DFT results

Within MACE-MPA-0 (machine-learned potential), Co3Pd2Fe3 (P3m1) (remark: without LO-TO splitting) is found to have a highest phonon wavenumber at q = 0 (without LO–TO splitting) of 230 1/cm.
Within rSCAN, wurtzite AlAs (P63mc) (-2% uniaxial strain along [0001]) is found to have an average electron effective mass of 0.31 m₀. Experimentally, unstrained AlAs (zinc blende, F-43m) has an electron mass of 0.71 m_e (density-of-states).
C6H16O14 (P-1) was studied in DFT (LDA), where its theoretical direct band gap equals 5.177 eV.
Within DFT-r2SCAN, tetragonal NpNi2Si2 (I4/mmm, no. 139) (ε_biax = +2.25% in the (110) plane) (remark: doubtful) is found to have an average volume per atom of 15.3 Å^3/atom.
rhombohedral Bi4Se3Te3 (R3m, no. 160) (+2.4% [11-20] uniaxial strain) was studied in HSE06+D3, where its theoretical direct band gap equals 0.566 eV, its E_strained − E_unstrained equals 3.398 meV atom⁻¹ and its σ_uniaxial (tensile > 0) equals 1.431 GPa.
PtHgF6 (R-3) was studied in WC, where its hole conductivity effective mass (directional harmonic mean) equals 2.824 m₀.
Within DFT (LDA), MnCo3Pt2Ni2 (P-4m2) (at 4 GPa) is found to have an average DOS within approximately ±0.2 eV of the Fermi level of 1.302 states/eV per atom, a spin polarisation in the vicinity of the Fermi level of -9.15 % and a largest atomic spin magnetic moment of 2.854 μB.
trigonal InB3P4 (P3m1, no. 156) was studied in GFN1-xTB (tight binding), where its elastic stiffness c11 equals 217.1 GPa, its elastic stiffness c12 equals 73.91 GPa, its elastic stiffness c13 equals 5.77 GPa, its elastic stiffness c33 equals 38.54 GPa and its elastic stiffness c44 equals -2.55 GPa.
tetragonal Ga2Te3 (I41md, no. 109) was studied in PET-MAD-S 1.6+D3(BJ) (machine-learned potential), where its E_form equals -0.37 eV per atom. Measurements on Ga2Te3 (F-43m) find a formation enthalpy of -193 kJ/mol, or -0.40006 eV/atom (298 K, calorimetry).
Within MACE-MPA-0 (machine-learned potential), cubic RuAl2 (Fm-3m, no. 225) (lattice parameters set to PtAl2 values) is found to have a polycrystalline longitudinal sound velocity of 5.516 km/s, a transverse elastic wave velocity in the polycrystal of 2.543 km/s and a Debye temperature from elastic constants of 329.1 K. In experiments on unstrained RuAl2 (orthorhombic TiSi2 type, Fddd), the Debye temperature is 520 K (ceramic, from elastic constants, ultrasonic pulse echo).
tetragonal Zr4Ti4CuAg3 (I4mm, no. 107) was studied in SOGGA, where its E_form equals -0.06 eV per atom.
Within r2SCAN+D3(BJ), Ga2TeSe (P3m1) (P3m1 order with 0% unlike pairs) is found to have an E_rel (reference: P-6m2 ordering, 33% unlike pairs) of 0.607 meV atom⁻¹.
Within HISS, cubic TaRuFeTl (F-43m, no. 216) is found to have a polycrystalline longitudinal sound velocity of 5.188 km/s, a transverse elastic wave velocity in the polycrystal of 2.889 km/s and a Debye temperature from elastic constants of 386.4 K.
tetragonal FrRb2SbTe4 (I-42m, no. 121) was studied in LAK, where its average electron effective mass equals 0.56 m₀.
Mg2ZnO3 (I4/mmm) (+0.5% biaxial strain in the (100) plane) was studied in HSE06@PBE, where its theoretical VBM–CBM gap equals 4.26 eV.
Within DFT-PBEsol, cubic CsHgBr3 (Pm-3m, no. 221) is found to have an average DOS within approximately ±0.2 eV of the Fermi level of 0.179 states/eV per atom.